PbSi$_{4}$C$_{3}$Ge$_{2}$ [P3m1]; GGA-PBE; cell volume per atom: 15.4 A^3/atom
ZnSnN$_{2}$ [P-6m2], ε_[1-100] = +1%, uniaxial; GGA-PBEsol (remark: doubtful); density of states within about 0.2 eV of the Fermi energy: 0.108 states/eV per atom
ordered Sn$_{0.5}$Ge$_{0.5}$Se$_{0.5}$Te$_{0.5}$, two-dimensional (2D) nanosheet; GGA-PBE; calculated band gap E$_{g}$: 0.81 eV
CaPbCl$_{4}$ [P4/nmm]; GLLB-SC; conduction-band effective mass: 0.71 m_0
Ba$_{2}$ZrSnO$_{6}$ [P4/mmm], biaxially strained by -0.5% in the (001) plane; GGA-PBEsol; cell volume per atom: 14.3 A^3/atom
PbZnSiS$_{4}$ [R3m], P = 1.5 GPa; PBE+D3(BJ); volume change: -4.505 %
ZnTe [F-43m]; PBE0@PBE; calculated min. direct gap: 2.659 eV [measured: band gap 2.26 eV (bulk)]
LiMgPtSn [F-43m]; WC; cell volume per atom: 16.7 A^3/atom [measured: volume 16.36 Å³/atom (diffraction)]